Calculated properties

[CAM-B3LYP] BeNbOsGa (space group No. 216): computed band-gap energy = 3.04 eV
[WC] MgSnTe2 (space group No. 166), at p = 2 GPa: computed band-gap energy = 0.00 eV
[DFT-HSE06] Ti4C3 (space group No. 160): computed band-gap energy = 0.00 eV
[HISS] Ir2CuAl (space group No. 225): computed band-gap energy = 0.00 eV
[HISS+SOC] Fr4AgAu3S4 (space group No. 12): computed band-gap energy = 2.83 eV
[rMS-RPBEl] Heusler VNi2Sn (space group Fm-3m): computed band-gap energy = 0.00 eV
[DFT-HSE06] α-PbO2-type GeO2, ε_biax = +1.5% in the (001) plane, all other strains zero: computed band-gap energy = 3.61 eV; vs expt.: unstrained GeO2 (rutile, P42/mnm): band gap = 4.68 eV (10 K, optical absorption)
[B3LYP] Al7P3As2Sb2 (space group No. 160): computed band-gap energy = 1.46 eV
[DFT-r2SCAN] ordered Mg0.5Cd0.5S (space group No. 156), under uniaxial strain of -3% in the [1-100] direction: computed band-gap energy = 2.39 eV
[DFT-r2SCAN] HfAuGa (space group F-43m), +3% biaxial strain in the (001) plane: computed band-gap energy = 0.45 eV
[DFT-HSE06] CaLaZnNbO6 (space group No. 1): computed band-gap energy = 4.98 eV
[HISS] CsMg4PAs2 (space group No. 123), at p = 4.5 GPa: computed band-gap energy = 1.84 eV
[PBEsol+D3(BJ)] chalcopyrite CuGaTe2 (space group No. 122), uniaxial strain ∥ [110]: +3%, transverse dimensions constant: computed band-gap energy = 0.37 eV; vs expt.: CuGaTe2 (I-42d): band gap = 1.24 eV (300 K, p-type)
[DFT-HSE06] Na2Pt3Se4 (space group No. 69): computed band-gap energy = 1.20 eV
[GW (G₀W₀@r2SCAN)] rock-salt CdS (space group No. 225), uniaxial strain ∥ [110]: +1%, transverse dimensions constant: computed band-gap energy = 1.19 eV; vs expt.: unstrained CdS (P63mc): band gap = 2.4 eV (295 K)
[mTASK] SrIBr (space group No. 62): computed band-gap energy = 5.95 eV; vs expt.: optical gap = 5.7 eV (78 K)
[DD-RSH-CAM] Ba3As2O8 (space group No. 166): computed band-gap energy = 8.34 eV
[HSE06@PBE] Cd3HgTe4 (space group P-4m2): computed band-gap energy = 1.04 eV; vs expt.: Cd0.75Hg0.25Te (alloy, F-43m): optical gap = 1.03 eV (film, electrodeposited, annealed at 300 C, optical absorption)
[HISS] Ta2PtGa3 (space group R-3m), on the lattice of Ta2PtCu3: computed band-gap energy = 0.00 eV
[DFT-HSE06] In2GaAlO6 (space group No. 187), +2.4% biaxial strain parallel to (0001): computed band-gap energy = 3.30 eV
[evGW0@r2SCAN] Li2Ba2ZrS5 (space group No. 12): computed band-gap energy = 2.49 eV
[mTASK] Hg3PI3 (space group No. 6): computed band-gap energy = 1.62 eV
[DFT-HSE06] Mg2NH (space group No. 166): computed band-gap energy = 2.09 eV
[PBE0] Cd2MnS3 (space group No. 186), ε_biax = +3% in the (11-20) plane, all other strains zero (remark: not the ground state): computed band-gap energy = 2.48 eV
[DFT-HSE06] TaMo2 (space group P4/nmm): computed band-gap energy = 0.00 eV
[PBEsol+DMFT] InVO2 (space group R-3m), +1.5% shear strain between [0001] and [1-100]: computed band-gap energy = 0.00 eV
[SCAN] Hf3SSe5 (space group No. 157): computed band-gap energy = 0.86 eV
[HSE12s] YZrPb (space group No. 129): computed band-gap energy = 0.00 eV
[HISS] hexagonal MnCoGe (space group P63/mmc): computed band-gap energy = 0.00 eV
[WC] TiSiC2 (space group No. 115), at p = 4.5 GPa: computed band-gap energy = 0.35 eV
[DFT-r2SCAN] NbW5Ta2 (space group I4/mmm): computed band-gap energy = 0.00 eV
[GLLB-SC] MgZn3S3Se (space group No. 156), with the lattice vectors of CdZn3S3Se: computed band-gap energy = 2.79 eV